Simulation summary

1. DyPt₂In (P6₃/mmc), (101̄1) face: DFT (PBEsol) surface energy 1.43 J/m2
2. BaAuTl3 (I4mm), (110) surface: DFT (r2SCAN) (remark: on (110), next to Au and Ba) r2SCAN final-state (FS) energy of H₂ split into neighbouring adsorbates 0.42 eV
3. DyInO3 (P63cm), (11-20) surface: DFT (r2SCAN) surface energy 1.04 J/m2
4. Cu₁₂TaO₄(PO₄)₃ (P3m1): r2SCANh net magnetic moment μ 0.00 μB/atom
5. Ti₂Sn₃ (Cmce), (010) face: DFT (r2SCAN) work function φ 4.40 eV
6. MgHgTe2 (I-42d): DFT (r2SCAN) mean atomic volume 34.6 Å³ per atom
7. Cd₂SnSiP₄ (I4̄), Cr substitutional on Sn: r2SCAN, against HSE06's band edges depth of the donor charge transition level from the CBM 1.79 eV, acceptor energy level EA measured from the top of the valence band 1.11 eV, distance of the deepest charge transition level from the closer band edge 0.84 eV
8. ZrCo3Ga2 (P-3m1): DFT (r2SCAN) density ρ 8.52 g/cm^3, energy above the lowest-energy combination of other phases 36 meV per atom, energy of cohesion 4.58 eV atom⁻¹, density of states at the Fermi energy 0.28 per eV per atom
9. Mn₅Si₂ (P4₁2₁2), (110) face: DFT (r2SCAN) work function φ 3.99 eV
10. Ti₈C₃N₂ (R3̄m): DFT (r2SCAN) calculated electronic band gap 0.00 eV
11. alpha-BaZn₂P₂: the study of doping limits (r2SCAN, against HSE06's band edges) n-type doping limit (E_CBM − EF) -0.127 eV, p-type pinning level E_pin − E_VBM -0.67 eV
12. Zr₅RuSb₃ (P6₃/mcm), (0001) face: DFT (r2SCAN) work function φ 3.38 eV
13. CaIrO3 (Pnma), (100) surface, slab: large: DFT (r2SCAN) H adsorption energy (r2SCAN) -1.285 eV
14. CaY₂O₄ (Pnma), carriers: both: HSE06 with spin-orbit coupling where it matters, over all directions average electron effective mass 0.90 m₀
15. Mg2O(OH)2 (P-3m1): r2SCAN+rVV10 bulk modulus 72 GPa
16. CuAg (P4/nmm), B interstitial: DFT (r2SCAN) interstitial boron binding energy -1.31 eV, change in cell volume induced by one extra boron atom 11.8 Å3, Δμ_tot of the cell upon incorporation of a single B atom 0.00 μB
17. Y₂MoTe₃O₁₂ (Pnma), neutral O vacancy defect, O-rich conditions: r2SCAN+rVV10 ΔEf 3.14 eV
18. BiInS3 (Cmc21): r2SCAN+rVV10 ΔEf -0.56 eV atom⁻¹
19. Ta₃AlC (Cmcm), (023) face: DFT (r2SCAN) surface energy 2.87 J/m2
20. Ag₂HgGeTe₂Se₂ (C2), Ag-on-Hg antisite: the study of a defect in DD-RSH-CAM (with r2SCAN+rVV10's lattice and size correction) DD-RSH-CAM acceptor transition level of the defect relative to the valence band maximum 0.05 eV, deepest defect level from the nearest band edge (DD-RSH-CAM) 0.05 eV
21. ZrPd₂ (I4/mmm): DFT (r2SCAN) mean atomic volume 17.2 Å³ per atom
22. Sr₂GaBr (Cmcm): r2SCAN+rVV10 ΔEf -1.10 eV atom⁻¹
23. U2Tc (Cmmm): r2SCAN+rVV10 ΔEf 0.04 eV atom⁻¹
24. Ni₁₂Pd₁₂Si₂₄C (Pm), spin polarisation off: DFT (r2SCAN) mean atomic volume 13.3 Å³ per atom
25. La₄N₃ (R3̄m): r2SCAN+rVV10 net magnetic moment μ 0.00 μB/atom
26. La₂Ni₃Ge (P6̄m2): DFT (r2SCAN) ΔEf -0.50 eV atom⁻¹
27. CaV3O8 (C2/m): r2SCAN+U density ρ 3.34 g/cm^3, energy above the lowest-energy combination of other phases 18 meV per atom
28. RbGaSe₃ (P2₁/c): r2SCAN+rVV10 modulus of rigidity (G) 5 GPa, Young's modulus 14 GPa
29. TiW₂O₈ (P3̄m1): optB86b-vdW E_exfol 36.0 meV/Å²
30. fcc Ca (Fm3̄m), (111) face: r2SCAN+rVV10 work function φ 3.12 eV; vs observed: Ca (Fm-3m): work function 2.87 eV
31. SrMgCu₄ (F4̄3m), (110) face: DFT (r2SCAN) work function φ 3.25 eV
32. HgZn₂Te₃ (Cc), start: HSE06: G₀W₀@HSE06 (with r2SCAN's spin-orbit coupling added) lowest direct HSE06+G0W0 bandgap with SOC 1.52 eV, difference between the lowest direct and fundamental band gaps (E_dir − Eg) from G₀W₀ on top of HSE06, including SOC 0.00 eV